Computed values

Calculations on In₄GaScN₆ in No. 143 with SevenNet-l3i5+D3(BJ) (machine-learned potential) yield a bulk elastic modulus of 136 GPa.
Calculations on YPd₂Al in No. 194 with r2SCAN meta-GGA yield a bulk elastic modulus of 112 GPa.
With PET-OMAD-S (machine-learned potential), we obtain for Ti₂NbSiGe₅ in No. 5 a bulk elastic modulus of 131 GPa.
In experiments on RuAl (Pm-3m), the bulk modulus is 208 GPa (polycrystal, experimental column of Table 8). Calculations on B2 RuAl in No. 221 with PET-OMAD-S (machine-learned potential) yield a bulk elastic modulus of 205 GPa.
With BEEF-vdW, we obtain for NiCo2 in Fd-3m (on the lattice of RhCo2) a bulk elastic modulus of 129 GPa.
Calculations on TiMoIr2Co4 in Amm2 with SevenNet-0 (machine-learned potential) yield a bulk elastic modulus of 215 GPa.
Calculations on MgZn₃SeTe₃ in No. 38 with PET-OMat-S (machine-learned potential) yield a bulk elastic modulus of 42 GPa.
With PET-MAD-S 1.6 (machine-learned potential), we obtain for LaAgIn₅ in No. 123 a bulk elastic modulus of 50 GPa.
With HSE06 hybrid DFT, we obtain for Li₃TaO₄ in No. 217 a bulk elastic modulus of 106 GPa.
Calculations on Al₄C₂SSe in No. 82 with r2SCAN meta-GGA yield a bulk elastic modulus of 116 GPa.
Calculations on Pt₅GaAs in No. 123 with GGA-PBEsol yield a bulk elastic modulus of 227 GPa.
With rVV10, we obtain for Y₄SeS₂ in No. 166 a bulk elastic modulus of 73 GPa.
Calculations on ordered Cd₀.₆Hg₀.₄Te in No. 44 with r2SCAN meta-GGA yield a bulk elastic modulus of 40 GPa.
With r2SCAN meta-GGA, we obtain for CuZr2Sb3 in P-4m2 a bulk elastic modulus of 98 GPa.
With GGA-PBEsol, we obtain for Fe₃Ir in No. 123 a bulk elastic modulus of 226 GPa.
Calculations on BaSr₂SnO in No. 123 with GGA-PBEsol yield a bulk elastic modulus of 46 GPa.